Calculated properties

We ran v2-sregTM on rhombohedral VSrF6 (R-3m, rhombohedral) and found that its maximum site-projected spin moment is 0.929 μ_B. We ran DFT-HSE06 on tetragonal Hg2Au2La (I4/mmm, tetragonal) and found that its compression modulus is 79 GPa. We ran DFT-HSE06 on trigonal ordered Si0.5Ge0.5 (P3m1, trigonal) and found that its θD^el is 475.7 K. We ran PET-OMat-S (machine-learned potential) on t-HfO2 (+1.6% uniaxial deformation along [110]) and found that its energy difference ΔE with respect to the unstrained lattice is 3.757 meV/atom and its uniaxial stress (tension positive) is 6.673 GPa. When S (P21/c) is calculated with vdW-DF, the calculated electronic band gap is 2.30 eV. Experimentally, S (Fddd) has a band gap of 2.5 eV. When Li2TlGaSe4 (I-42m) is calculated with DFT-PBEsol, the ΔEf is -0.73 eV atom⁻¹. We ran DFT-r2SCAN on monoclinic Rh4Y3CeP4 (C2, monoclinic) and found that its V/N is 18.6 Å3/atom. We ran revTPSS on kaliochalcite (KH3Cu2S2O10) and found that its magnetic moment is 0.11 μ_B/atom. We ran BEEF-vdW on CO (Pnma) (at 1 GPa) and found that its electron effective mass is 1.45 m_e. When triclinic C6H16B2Cl4N2 (P-1, triclinic) (+4.5% biaxial strain parallel to (001), zero out-of-plane strain) is calculated with r2SCAN+D3(BJ), the calculated Eg^dir is 6.465 eV. We ran r2SCAN+rVV10 on monoclinic ordered Sn0.5Ge0.5Se0.25Te0.75 (Pm, monoclinic) and found that its electron effective mass is 0.20 m_e. We ran DFT-r2SCAN on tetragonal Ti2LaNaO6 (P4/mmm, tetragonal) and found that its calculated electronic band gap is 2.41 eV. When CsBi4Te6 (C2/m) (+1% biaxial strain in the (100) plane) is calculated with DFT-r2SCAN, the hole effective mass (harmonic mean over directions) is 0.247 m_e, the energy difference ΔE with respect to the unstrained lattice is 1.388 meV/atom and the average of the two in-plane principal stresses (tension taken as positive) is 0.563 GPa. We ran DFT-r2SCAN on hexagonal Al6Ga2Mn (P-62m, hexagonal) (P-62m configuration, 0% heteroatomic pairs) and found that its V/N is 15.4 Å3/atom. We ran DFT-r2SCAN on Na2HgSiSSe3 (Cm) (on the lattice of Ag2HgSiSSe3) and found that its threshold energy for strong absorption (10 per micrometer) is 2.200 eV, its optical reflectance for 589 nm light is 25.95 %, its 589 nm refractive index is 3.044, its extinction coefficient at 589 nm is 0.299, its 193 nm refractive index is 2.211 and its extinction coefficient at 193 nm is 1.105. We ran DFT-PBEsol on NiAs-type VS (P6_3/mmc, hexagonal) and found that its V/N is 12.9 Å3/atom. In experiments on VS (P63/mmc), the volume is 14.21 Å³/atom (diffraction). We ran r2SCAN+D3(BJ) on cubic Au (Fm-3m, cubic) and found that its DOS within ~0.2 eV of EF is 0.268 states/eV per atom and its average Fermi velocity is 14.30 10⁵ m/s. When tetragonal Mn2GeSe4 (I-42m, tetragonal) (-2.4% uniaxial deformation along [001]) is calculated with DFT-PBEsol, the uniaxial stress (tension positive) is -0.465 GPa. When cubic ordered GaAs0.75Sb0.25 (P-43m, cubic) is calculated with DFT-r2SCAN, the V/N is 24.2 Å3/atom. We ran PET-OMAD-S (machine-learned potential) on monoclinic PdV5 (C2/m, monoclinic) (under biaxial strain of -2.25% in the (001) plane) and found that its energy difference ΔE with respect to the unstrained lattice is 9.865 meV/atom and its average of the two in-plane principal stresses (tension taken as positive) is -5.454 GPa. When YLuAu6 (Pmm2) (+0.75% uniaxial strain along [001]) is calculated with r2SCAN-L, the DOS within ~0.2 eV of EF is 0.327 states/eV per atom. We ran HISS on rhombohedral CuPtW2Nb4 (R-3m, rhombohedral) and found that its DOS within ~0.2 eV of EF is 0.701 states/eV per atom. We ran DFT-PBEsol on U2Fe3Sn (P63/mmc) (remark: doubtful) and found that its V/N is 15.7 Å3/atom. When monoclinic Al5Ag3 (Cm, monoclinic) (under biaxial strain of +2% in the (001) plane) is calculated with DFT-r2SCAN, the calculated electronic band gap is 0.00 eV. When BaGeV2O8 (P-3m1) is calculated with DFT-r2SCAN, the second-order elastic constant C33 is 107.8 GPa, the second-order elastic constant C44 is 34.52 GPa, the ν_VRH is 0.301, the longitudinal acoustic velocity (polycrystalline average) is 5.826 km s⁻¹, the transverse elastic wave velocity in the polycrystal is 3.110 km s⁻¹ and the θD^el is 418.7 K. When CoRh2Se2S2 (Imma) is calculated with PET-OMAD-S (machine-learned potential), the V/N is 16.6 Å3/atom. When Hf3TaC4 (Pm-3m) is calculated with DFT-r2SCAN, the lattice parameter along the a axis is 4.584 angstrom, the crystallographic density Dx is 13.18 g/cc and the mean nearest-neighbour distance is 2.292 angstrom. When IrAlO4 (I41md) (-2% uniaxial strain along [110]) is calculated with optB88-vdW, the DOS within ~0.4 eV of EF is 0.320 states/eV per atom. We ran HISS on triclinic C4H12I4N2 (P-1, triclinic) (under 3 GPa pressure) and found that its calculated Eg^dir is 3.030 eV and its hole effective mass (harmonic mean over directions) is 1.111 m_e. When CdGeIn2O5 (P3m1) is calculated with DFT-HSE06, the calculated Eg^dir is 1.969 eV. We ran PET-OMat-S (machine-learned potential) on rhombohedral CrLaH6 (R-3m, rhombohedral) and found that its ΔEf is -0.21 eV atom⁻¹. We ran DFT-PBEsol on hexagonal WK2F6 (P-62m, hexagonal) (remark: without LO-TO splitting) and found that its maximum zone-center phonon frequency (no LO-TO splitting) is 525 cm-1.